Crystal; Space group; Case; Functional; Remark; Result; experimental value
InGaAsSb; R3m; -; GGA-PBEsol; -; D(EF) 0.099 states/eV per atom; -
B2 MgSc(110) surface; Pm-3m, no. 221; 7.6 Å film; WC; -; D(EF) 1.388 states/eV per atom; -
orthorhombic CoB (cobalt monoboride); Pnma, no. 62; (001) slab, 3.9 Å film; GGA-PBEsol; doubtful; D(EF) 0.918 states/eV per atom; -
tetragonal FeO (iron(II) oxide); P4_2/mmc, no. 131; -; GGA-PBEsol; not the ground state; "D(EF) 0.914 states/eV per atom; near-EF spin polarization -69.30 %; highest spin moment of any atom 2.093 μB"; FeO (Fm-3m): ordered moment = 4.03 μB (for Fe, for the composition Fe₀.₉₉O, at 8 K, by neutron diffraction, on a powder)
NiCr2Te4; C2/m; (001) surface, 11.9 Å film; GGA-PBE; -; "D(EF) 0.902 states/eV per atom; near-EF spin polarization 15.54 %; highest spin moment of any atom 3.062 μB"; -
RuNiGe2; P21; (100) surface, 9.5 Å film; r²SCAN+rVV10; -; D(EF) 0.500 states/eV per atom; -
monoclinic ordered NiGe0.5Si0.5(001) surface; P2_1/m, no. 11; 17.3 Å film; GGA-PBE; -; D(EF) 0.339 states/eV per atom; -
orthorhombic ordered Ta0.5Nb0.5Sb(100) surface; Imm2, no. 44; 5.5 Å film; LDA; -; D(EF) 0.941 states/eV per atom; -
HfTiGe2; P21/m; (010) surface, 11.4 Å film; revPBE; -; D(EF) 0.518 states/eV per atom; -
NaCl-type aluminum arsenide(110) surface; -; 13.0 Å film; rSCAN; -; D(EF) 0.223 states/eV per atom; -
Rh (rhodium); -; (111) slab, 4.4 Å film; GGA-PBEsol; -; D(EF) 1.721 states/eV per atom; -
monoclinic ordered Zr0.5Ti0.5Se2; P2/m, no. 10; 2D form, 2 layers; vdW-DF-C09; -; D(EF) 0.138 states/eV per atom; -
monoclinic NbSnSeS3; Pm, no. 6; -; PBE+D3(BJ); -; D(EF) 0.481 states/eV per atom; -
tetragonal BaNi2As2(100) surface; -; 8.2 Å film; GGA-PBEsol; doubtful; D(EF) 0.903 states/eV per atom; -
PtRu2GaAl2; Cmmm; (100) surface, 8.5 Å film; GGA-PBE; -; D(EF) 0.547 states/eV per atom; -
WGeSi; -; (110) surface slab, about 14 Å thick, with Pt for the outermost Ge; LDA; -; D(EF) 0.460 states/eV per atom; -
delta′-dititanium nitride(101) surface; -; 11.2 Å film; GGA-PBE; -; D(EF) 0.805 states/eV per atom; -
GeSe2; -; (110) film, about 7 Å thick; r²SCAN; doubtful; D(EF) 0.339 states/eV per atom; -
Ni (nickel); -; -; r²SCAN; -; "D(EF) 1.183 states/eV per atom; average vF 3.720 10⁵ m/s; near-EF spin polarization -76.61 %; highest spin moment of any atom 0.783 μB"; ordered moment = 0.6 μB (fcc, for Ni, 0 K, neutron diffraction)
orthorhombic PtNiGeSi(010) surface; Pmc2_1, no. 26; 17.9 Å film; GGA-PBE; -; D(EF) 0.475 states/eV per atom; -
orthorhombic ZrTi2N3(010) surface; Immm, no. 71; 8.8 Å film; r²SCAN; -; D(EF) 0.428 states/eV per atom; -
monoclinic TaSnSe4; P2/m, no. 10; 2D form, 2 layers; LDA; -; D(EF) 0.440 states/eV per atom; -
trigonal TaMoCN(11-20) surface; P3m1, no. 156; 4.4 Å film; GGA-PBE; doubtful; D(EF) 0.382 states/eV per atom; -
marcasite iron ditelluride(010) surface; -; 6.3 Å film; GGA-PBE; doubtful; D(EF) 0.688 states/eV per atom; -